DFT results

NiAgCu5 (R3m); SOGGA; theoretical energy band gap: 0.00 eV
antifluorite Mg2Ge (Fm-3m), on the lattice of Mg2Si; DFT (LDA) (remark: without LO-TO splitting); highest Γ-point phonon frequency: 264 1/cm
tetragonal ZnAg2SiO4 (I-4, no. 82); AM05; volume per atom: 12.8 Å3/atom [measured: ZnAg2SiO4 (Pc): volume = 12.98 Å³/atom (diffraction)]
tetragonal Pt9Nb2Mg (P4/mmm, no. 123); SevenNet-l3i5 (machine-learned potential); Hill shear modulus: 57.57 GPa; VRH Young's modulus: 158.1 GPa; elastic stiffness coefficient c11: 273.2 GPa; elastic stiffness coefficient c12: 180.6 GPa; elastic stiffness coefficient c13: 174.0 GPa; elastic stiffness coefficient c33: 270.7 GPa
orthorhombic AlZn2NSe2 (Cmc21, no. 36); SevenNet-0+D3(BJ) (machine-learned potential); volume per atom: 18.0 Å3/atom
Sc5SiS4 (I4/m); HISS; theoretical energy band gap: 0.00 eV
cubic PdLuLiGe (F-43m, no. 216); optB86b-vdW (remark: without LO-TO splitting); highest Γ-point phonon frequency: 350 1/cm
trigonal SnCu2S3 (P-3m1, no. 164); PET-MAD-S 1.6 (machine-learned potential); volume per atom: 16.9 Å3/atom [measured: SnCu2S3 (Cc): volume = 20.11 Å³/atom (diffraction)]
rhombohedral CuLaF6 (R-3, no. 148); SevenNet-l3i5 (machine-learned potential) (remark: doubtful: it relaxed to a cell whose proportions differ from the given one's by over 8%); bulk elastic modulus: 10 GPa
hexagonal CoFe3Nb2 (P63/mmc, no. 194), 4 GPa; DFT (PBEsol); volume per atom: 12.2 Å3/atom
tetragonal Fe2CaC2 (I4/mmm, no. 139), 2 GPa; DFT (PBEsol); volume per atom: 11.4 Å3/atom
tetragonal CoFe7 (I4/mmm, no. 139); PBEsol+SOC; magnetic moment per atom: 2.33 Bohr magnetons per atom
TaRuCoGa (F-43m), -1% biaxial strain in the (111) plane; DFT (r2SCAN); density of states within about 0.2 eV of the Fermi energy: 0.328 states/eV per atom; mean magnitude of the group velocity on the Fermi surface: 3.860 10⁵ m/s; spin polarisation near the Fermi level: 97.53 %; maximum spin magnetic moment on a single atom: 1.128 μ_B; element-resolved orbital moment for the most magnetic element: 0.044 μ_B; strain energy Es: 3.796 meV/atom
Sc3HfCo4 (Pmmm), spins ferromagnetic; DFT (PBEsol); density of states within about 0.4 eV of the Fermi energy: 0.579 states/eV per atom; spin polarisation near the Fermi level: 15.69 %; maximum spin magnetic moment on a single atom: 0.487 μ_B
orthorhombic MgHg3CdSe5 (Imm2, no. 44), 3 GPa; DFT (r2SCAN); unit-cell parameter a: 4.284 Å; lattice parameter b: 4.284 Å; cell parameter along the c axis: 29.75 Å; mass density: 6.892 g/cm^3; mean distance to the closest neighbouring atom: 2.595 Å; minimum first-shell distance around Cd: 2.612 Å
monoclinic TaHf2S5Te (Cm, no. 8); r²SCAN+D3(BJ); theoretical energy band gap: 0.00 eV
NiFe (P42/mmc), started as P42/mmc; EAM (force field); volume per atom: 11.3 Å3/atom [measured: NiFe (P4/mmm): volume = 11.49 Å³/atom (diffraction)]
tetragonal ZrSrO3 (I4/mcm, no. 140); BLYP; volume per atom: 14.7 Å3/atom [measured: ZrSrO3 (Pnma): volume = 13.79 Å³/atom (diffraction)]
tetragonal AgSmLa2 (I4/mmm, no. 139); DFT (r2SCAN) (remark: not the ground state); density of states within about 0.2 eV of the Fermi energy: 2.030 states/eV per atom; spin polarisation near the Fermi level: 51.16 %; maximum spin magnetic moment on a single atom: 5.798 μ_B
monoclinic HgSnPbSe3 (P21/m, no. 11); SOGGA; volume per atom: 27.3 Å3/atom
PdTe2O6F2 (P-3); r²SCAN+rVV10; mass density: 5.420 g/cm^3; unit-cell parameter a: 5.562 Å; cell parameter along the c axis: 5.668 Å
cubic TiTlAg3S4 (P-43m, no. 215); BLYP; ΔEf: -0.70 eV/atom
monoclinic SnIn2GeS4 (P2/m, no. 10); DFT (r2SCAN); ΔEf: -0.38 eV/atom
trigonal AlCuRbF6 (P312, no. 149); DFT (r2SCAN); unit-cell parameter a: 5.152 Å; cell parameter along the c axis: 6.046 Å; mass density: 3.466 g/cm^3; mean distance to the closest neighbouring atom: 1.947 Å
δ-TiH2 (Fm-3m, no. 225); DFT (r2SCAN); lowest q = 0 optical phonon frequency ν_opt (minus sign if imaginary): 1113 1/cm
Hf3TiO8 (R-3m), at 15 GPa; WC; hole effective mass (harmonic mean over directions): 0.723 m0
cubic Al2Pd (Fm-3m, no. 225), (110) plane strained biaxially by -1.5%; HSE12s; volume per atom: 16.8 Å3/atom
tetragonal Au3Ca4Sb (I4/mmm, no. 139); HSE12s; theoretical energy band gap: 0.00 eV
orthorhombic Ni4PdPtRu2 (Pmm2, no. 25); DFT (PBEsol); density of states within about 0.2 eV of the Fermi energy: 1.720 states/eV per atom
A15 PdV3; DFT (PBEsol); ΔEf: -0.16 eV/atom
orthorhombic ZnMgCd6S6Se2 (Fmm2, no. 42), (010) plane strained biaxially by +2.4%; M06-SX; theoretical smallest direct gap: 1.960 eV
Co2Ge3 (C2/c); DFT (r2SCAN); density of states within about 0.2 eV of the Fermi energy: 0.395 states/eV per atom